Simulation summary

| Formula | Symmetry | System | Functional | Remark | Result | experiment |
|---|---|---|---|---|---|---|
| cubic perovskite SrTiO₃ | - | - | DFT (PBEsol) | - | shear modulus (Hill average) 117.4 GPa; Young's modulus (Hill average) 290.7 GPa; elastic constant C11 348.6 GPa; elastic constant C12 103.2 GPa; elastic constant C44 114.0 GPa | shear modulus = 116.78 GPa (perovskite, cubic, 298 K, Hill average of single-crystal constants, ultrasonic pulse), Young's modulus = 285 GPa, C11 = 318.1 GPa (cubic, single crystal), C12 = 103 GPa (cubic, single crystal, 298 K, adiabatic), C44 = 120.8 GPa (cubic perovskite, single crystal, 295 K, resonant ultrasound spectroscopy) |
| ordered In₀.₅Ga₀.₂₅Al₀.₂₅As | P4̄2m | with the lattice vectors of In₂GaAlSb₄ | MACE-MPA-0 (machine-learned potential) | - | shear modulus (Hill average) 21.72 GPa; Young's modulus (Hill average) 47.53 GPa; elastic constant C11 41.82 GPa; elastic constant C12 8.38 GPa; elastic constant C13 8.55 GPa; elastic constant C33 41.13 GPa | - |
| MnFe3 | Pm-3m | - | MEAM (force field) | - | shear modulus (Hill average) 46.34 GPa; Young's modulus (Hill average) 127.0 GPa; elastic constant C11 193.3 GPa; elastic constant C12 149.3 GPa; elastic constant C44 75.91 GPa; Poisson's ratio (Hill average) 0.371 | - |
| o-HfO₂ | Pca2₁ | - | MACE-MPA-0 (machine-learned potential) | - | shear modulus (Hill average) 104.6 GPa; Young's modulus (Hill average) 268.7 GPa; Poisson's ratio (Hill average) 0.284; longitudinal speed of sound in a polycrystal 5.787 km/s; transverse speed of sound in a polycrystal 3.178 km/s; elastic Debye temperature 470.7 K | HfO2 (P21/c): shear modulus = 109.2 GPa (powder, sonic resonance at room temperature), Debye temperature = 484 K (polycrystal, from elastic constants, from sonic-resonance elastic moduli); HfO2 (monoclinic, P21/c): Young's modulus = 246 GPa (ceramic, 298 K); HfO2 (phase not stated): Poisson's ratio = 0.2 |
| Li₃Au | Fm3̄m | - | PET-OMat-S (machine-learned potential) | - | shear modulus (Hill average) 9.69 GPa; Young's modulus (Hill average) 26.60 GPa; elastic constant C11 36.55 GPa; elastic constant C12 33.74 GPa; elastic constant C44 25.95 GPa; Poisson's ratio (Hill average) 0.372 | - |
| NiCuAl₂ | P6̄m2 | - | EAM (force field) | doubtful: it relaxed to a cell whose proportions differ from the given one's by over 8% | shear modulus (Hill average) 23.28 GPa; Young's modulus (Hill average) 63.18 GPa; elastic constant C11 116.2 GPa; elastic constant C12 70.05 GPa; elastic constant C13 47.14 GPa; elastic constant C33 107.1 GPa | - |
| CaAlGaSe₄ | I4̄ | - | PET-MAD-S 1.6 (machine-learned potential) | - | shear modulus (Hill average) 12.30 GPa; Young's modulus (Hill average) 32.17 GPa; elastic constant C11 69.76 GPa; elastic constant C12 21.29 GPa; elastic constant C13 22.87 GPa; elastic constant C33 22.85 GPa | - |
| ordered AgAlSe₁.₅Te₀.₅ | C2 | - | PET-MAD-S 1.6+D3(BJ) (machine-learned potential) | - | shear modulus (Hill average) 16.27 GPa; Young's modulus (Hill average) 44.35 GPa | - |
| 2H-SiC | - | starting from the wurtzite structure | r2SCAN meta-GGA | - | shear modulus (Hill average) 202.4 GPa; Young's modulus (Hill average) 468.5 GPa; elastic constant C11 535.6 GPa; elastic constant C12 105.9 GPa; elastic constant C13 47.49 GPa | SiC (phase not stated): Young's modulus = 400 GPa (fiber); SiC (α, P63mc): shear modulus = 177 GPa (ceramic, sintered) |
| zincblende GaN | F4̄3m | - | DFT-LDA | - | shear modulus (Hill average) 109.7 GPa; Young's modulus (Hill average) 277.4 GPa; energy relative to the wurtzite structure 6.03 meV/atom; Poisson's ratio (Hill average) 0.265; Vickers hardness (empirical estimate) 16.56 GPa | Knoop hardness = 1830 kgf/mm² (zincblende); GaN (F-43m): Young's modulus = 293 GPa (film, Berkovich nanoindentation); GaN (P63mc): shear modulus = 118 GPa, Poisson's ratio = 0.23 (biaxial strain, survey of literature data, x-ray lattice strain) |
| γ-CuI | - | - | DFT (PBE) | - | shear modulus (Hill average) 14.39 GPa; Young's modulus (Hill average) 38.40 GPa; elastic constant C11 49.81 GPa; elastic constant C12 33.05 GPa; elastic constant C44 20.66 GPa | C11 = 45.1 GPa (sphalerite), C12 = 30.7 GPa (sphalerite), C44 = 18.2 GPa (sphalerite) |
| CaMnSSe | Cm | - | PET-OMat-S (machine-learned potential) | - | shear modulus (Hill average) 28.74 GPa; Young's modulus (Hill average) 74.52 GPa; Poisson's ratio (Hill average) 0.296; longitudinal speed of sound in a polycrystal 5.018 km/s; transverse speed of sound in a polycrystal 2.700 km/s; elastic Debye temperature 321.8 K | - |
| Mg₂Cd₄BeSe₇ | R3m | - | PET-MAD-S 1.6 (machine-learned potential) | - | shear modulus (Hill average) 17.36 GPa; Young's modulus (Hill average) 46.72 GPa; elastic constant C11 72.65 GPa; elastic constant C12 38.98 GPa; elastic constant C13 33.92 GPa; elastic constant C33 96.11 GPa | - |
| FeCoNi6 | P4/mmm | - | MACE-MPA-0 (machine-learned potential) | - | shear modulus (Hill average) 105.7 GPa; Young's modulus (Hill average) 272.4 GPa; elastic constant C11 307.1 GPa; elastic constant C12 166.9 GPa; elastic constant C13 168.0 GPa; elastic constant C33 314.6 GPa | - |
| ordered GaP₀.₅As₀.₂₅Sb₀.₂₅ | Cm | - | GFN1-xTB (tight binding) | - | shear modulus (Hill average) 31.62 GPa; Young's modulus (Hill average) 81.15 GPa; Poisson's ratio (Hill average) 0.283; Vickers hardness (empirical estimate) 4.774 GPa; longitudinal speed of sound in a polycrystal 4.770 km/s; transverse speed of sound in a polycrystal 2.623 km/s | - |
| Co₃Pt₄Sn₄ | P3m1 | - | SevenNet-0 (machine-learned potential) | - | shear modulus (Hill average) 8.29 GPa; Young's modulus (Hill average) 24.38 GPa; elastic constant C11 151.2 GPa; elastic constant C12 144.8 GPa; elastic constant C13 120.8 GPa; elastic constant C33 208.1 GPa | - |